Task: estimate the GAM result for a neutral Zn vacancy (V(Zn)) (site 1 of 3) in monoclinic Ag6SrZn6 [C2/m] (26 atoms per supercell, pure elements as reference) (remark: doubtful: it includes the strain energy of another functional's geometry).
Answer: formation energy 0.97 eV

Task: estimate the r²SCAN0 result for neutral antisite Bi on the Sr sublattice (Bi(Sr)) in rhombohedral Bi2O6SrZr [R3] (simulation box of 40 atoms).
Answer: calculated gap between filled and empty levels 2.537 eV, net spin moment of the cell 1 μB and largest spin moment on one atom 0.204 μB

Q: What does r²SCAN+D3(BJ) give for a nanosheet of hexagonal I7Ta3Te [P6_3mc] (1L)?
A: The mean distance to the nearest neighbour is 2.811 Å, the height between the outermost atoms is 3.978 Å and the lattice constant a is 7.633 Å.

Task: estimate the DFT (r2SCAN) result for a (100)-oriented orthorhombic ordered Rb0.5Li0.5Br surface [Immm] (thickness t = 8.5 Å).
Answer: surface energy 0.25 J/m²

Task: estimate the hybrid DFT (HSE06) result for neutral antisite Ta on the vanadium sublattice (Ta(V)) in rhombohedral MoTa2V3 [R-3m] (simulation box of 24 atoms).
Answer: density of states within about 0.4 eV of the Fermi level 0.417 states/eV per atom

Task: estimate the r²SCAN+D4 result for orthorhombic GaNO2Zn2 [Cmc2_1].
Answer: hole mass (harmonic mean over directions) 0.666 m_e

Task: estimate the DFT (r2SCAN) result for a (100)-oriented orthorhombic LaZn4 surface [Cmcm] (thickness t = 9.4 Å).
Answer: mean distance to the nearest neighbour 2.637 Å, distance between the film's outermost nuclei 8.754 Å and shortest distance between two atoms 2.458 Å

Q: What does DFT (LDA) give for orthorhombic Co4Ge2Si2Zr3 [Immm]?
A: The density of states within about 0.4 eV of the Fermi level is 0.714 states/eV per atom.

Q: What does BLYP give for a neutral Mg vacancy (Vac(Mg)) (site 3 of 3) in tetragonal CaMg6O8V [P4/mmm] (32 atoms per supercell, pure elements as reference) (remark: doubtful: it includes the strain energy of another functional's geometry)?
A: The formation energy is 2.49 eV.

Q: What does DFT-PBEsol give for the (001) surface of SnSeTe [Pnma] (8.8 Å film)?
A: The surface energy is 0.18 J/m².

Q: What does hybrid DFT (HSE06) give for a (110)-oriented thortveitite-type As2Mn2O7 surface (thickness t = 5.2 Å) (remark: not the ground state; doubtful: the result may have an error that comes from the set-up or the analysis)?
A: The largest spin moment on one atom is 4.377 μB.

Task: estimate the hybrid DFT (HSE06) result for a neutral Al vacancy (V(Al)) (site 1 of 3) in tetragonal Al5NbNiRu5 [I-4m2] (24 atoms per supercell, pure elements as reference) (remark: doubtful: it includes the strain energy of another functional's geometry).
Answer: formation energy 5.79 eV

Task: estimate the hybrid DFT (HSE06) result for the (11-20) surface of RuCo2PtAl4 [R-3m] (6.2 Å film).
Answer: work function 4.67 eV

Q: What does BEEF-vdW give for LaCuO3 [R-3c]?
A: The volume is 12.1 Å³ per atom.
Measurements on it find a volume of 11.54 Å³/atom (diffraction).

Task: estimate the r²SCAN+D3(BJ)+SOC result for a (100)-oriented tetragonal HfInIr2 surface [I4/mmm] (thickness t = 6.4 Å).
Answer: density of states within about 0.2 eV of the Fermi level 0.705 states/eV per atom

Task: estimate the DFT-PBEsol result for a (110)-oriented tetragonal ordered W0.5Mo0.5Ge2 surface [P4/mmm] (thickness t = 11.7 Å).
Answer: surface energy 1.96 J/m²

Task: estimate the PET-OMAD-S (machine-learned potential) result for tetragonal NSc3Si [P4/mbm].
Answer: shear modulus (Hill average) 69.57 GPa, Young's modulus (Hill average) 174.6 GPa, elastic constant C11 220.8 GPa, elastic constant C12 70.45 GPa, elastic constant C13 69.85 GPa and elastic constant C33 208.1 GPa

Task: estimate the DFT (r2SCAN) result for HfTi2C [Cmmm].
Answer: lattice constant a 4.616 Å, lattice constant b 8.762 Å, lattice constant c 3.088 Å, density 7.611 g/cm³, mean distance to the nearest neighbour 2.147 Å and shortest distance between two atoms 2.093 Å

Q: What does r²SCAN0 give for Cl on the O site (Cl(O)) (2-fold site) in orthorhombic O7SrV3 [Pmmn] (with 3.57% chlorine)?
A: The calculated widest gap near the Fermi level is 4.476 eV, the calculated gap between filled and empty levels is 4.476 eV, the net spin moment of the cell is 13 μB and the largest spin moment on one atom is 1.599 μB.

Task: estimate the r²SCAN+SOC result for a (100)-oriented tetragonal Au4Pd2Sr surface [I4/mmm] (thickness t = 3.5 Å).
Answer: density of states within about 0.2 eV of the Fermi level 0.650 states/eV per atom

Task: estimate the DFT-PBEsol result for tetragonal OSeTh [P4/nmm].
Answer: volume 18.6 Å³ per atom
As measured, it has a volume of 18.88 Å³/atom (100 K, diffraction).

Q: What does DD-RSH-CAM give for orthorhombic CdO3Sr2 [Immm]?
A: The calculated widest gap near the Fermi level is 4.400 eV and the calculated gap between filled and empty levels is 4.400 eV.

Task: estimate the DFT-PBEsol result for orthorhombic CdNaRbTe2 [Cccm].
Answer: volume 34.7 Å³ per atom

Q: What does TM give for monoclinic Cl2PSbSr4 [P2/m]?
A: The formation energy is -1.66 eV per atom.

Task: estimate the DFT (r2SCAN) result for tetragonal Pd4RuTi3 [P4/mmm].
Answer: density of states within about 0.2 eV of the Fermi level 0.490 states/eV per atom

Task: estimate the DFT-PBEsol result for F on the O site (F(O)) (next to 2 Al and 1 Ti) in orthorhombic Al4GeO10Ti [Amm2] (site fraction 1/30).
Answer: net spin moment of the cell 1 μB and largest spin moment on one atom 0.461 μB

Task: estimate the r²SCAN+rVV10 result for neutral antisite Si on the Co sublattice (Si(Co)) in tetragonal CoRuSi2Y2 [P-4m2] (24 atoms per supercell, pure elements as reference) (remark: doubtful: it includes the strain energy of another functional's geometry).
Answer: formation energy 1.19 eV

Task: estimate the DFT (r2SCAN) result for Sn on the Ir site (Sn(Ir)) in tetragonal Ca2CuIrN [P4/mmm] (site fraction 1/6).
Answer: density of states within about 0.4 eV of the Fermi level 0.329 states/eV per atom

Q: What does HISS give for a (001)-oriented orthorhombic CuNiS3Sb surface [P2_12_12_1] (thickness t = 12.1 Å)?
A: The calculated band gap is 2.20 eV.

Q: What does DFT (r2SCAN) give for a neutral Pt vacancy (V(Pt)) (4-fold site) in tetragonal AlLaPt2Si [P4/nmm] (simulation box of 40 atoms)?
A: The mean outward shift of the defect site's first shell of neighbours is 0.042 Å and the largest shift of a host atom is 0.071 Å.

Q: What does DFT (r2SCAN) give for a (001)-oriented orthorhombic Mo6Ta5Zr surface [Immm] (thickness t = 13.6 Å)?
A: The work function is 4.74 eV.

Q: What does DFT (r2SCAN) give for a (010)-oriented orthorhombic ordered Mg0.5Zn0.5O surface [Pmc2_1] (thickness t = 16.8 Å)?
A: The surface energy is 1.44 J/m².